First-principles data

1. Al4GaSb5 (R3m, rhombohedral): PET-OMat-S (machine-learned potential) (remark: without LO-TO splitting) top zone-centre optical mode 321 cm^-1
2. alpha-germanium telluride, under biaxial strain of +0.8% in the (11-20) plane: PET-OMat-S (machine-learned potential) (remark: without LO-TO splitting) top zone-centre optical mode 150 cm^-1; vs measured: unstrained GeTe (rhombohedral ferroelectric, R3m): highest zone-centre phonon 127 cm⁻¹ (Raman scattering)
3. Cd6S4SeTe (P3m1, trigonal): GGA-PBEsol (remark: without LO-TO splitting) top zone-centre optical mode 289 cm^-1
4. cubic titanium disulfide (Fd-3m, cubic): GGA-PBEsol (remark: without LO-TO splitting) top zone-centre optical mode 381 cm^-1
5. graphite (carbon) (P63/mmc, hexagonal), under biaxial strain of +2% in the (0001) plane: vdW-DF (remark: without LO-TO splitting) top zone-centre optical mode 1392 cm^-1; vs measured: unstrained C (graphite, P63/mmc): highest zone-centre phonon 1588 cm⁻¹ (E2u intralayer mode, IR active, infrared reflectance)
6. HZO (HfZrO4) (Pc, monoclinic), under biaxial strain of +0.5% in the (010) plane: GGA-PBEsol (remark: without LO-TO splitting) top zone-centre optical mode 746 cm^-1
7. w-boron nitride, under biaxial strain of +2% in the (10-10) plane: GGA-PBEsol (remark: without LO-TO splitting) top zone-centre optical mode 1092 cm^-1; vs measured: unstrained BN (hexagonal, AA' stacking, P63/mmc): highest zone-centre phonon 1366 cm⁻¹ (Raman spectroscopy)
8. AlIn2AsSb2 (Imm2, orthorhombic): DFT-LDA (remark: without LO-TO splitting) top zone-centre optical mode 320 cm^-1
9. Cd3Se2Te (Cmc21): r²SCAN (remark: without LO-TO splitting) top zone-centre optical mode 184 cm^-1
10. AlInO3 (R3c, rhombohedral): GGA-PBE (remark: without LO-TO splitting) top zone-centre optical mode 656 cm^-1
11. AlY2ScO6 (R3, rhombohedral): SevenNet-l3i5 (machine-learned potential) (remark: without LO-TO splitting) top zone-centre optical mode 614 cm^-1
12. YSc2N3 (Immm): SevenNet-l3i5 (machine-learned potential) (remark: without LO-TO splitting) top zone-centre optical mode 555 cm^-1
13. Co6NbTi (P4/mmm, tetragonal): SevenNet-0 (machine-learned potential) (remark: without LO-TO splitting) top zone-centre optical mode 235 cm^-1
14. wurtzite AlN (P63mc), -4.5% biaxial strain in the (11-20) plane: GGA-PBE (remark: without LO-TO splitting) top zone-centre optical mode 752 cm^-1; vs measured: AlN (F-43m): highest zone-centre phonon 646 cm⁻¹ (film, infrared spectroscopic ellipsometry)
15. SiSn (Pmma, orthorhombic), under biaxial strain of -2.4% in the (100) plane: GFN1-xTB (tight binding) (remark: without LO-TO splitting) top zone-centre optical mode 472 cm^-1
16. GaInAsSb (Pmm2, orthorhombic): MACE-MPA-0 (machine-learned potential) (remark: without LO-TO splitting) top zone-centre optical mode 212 cm^-1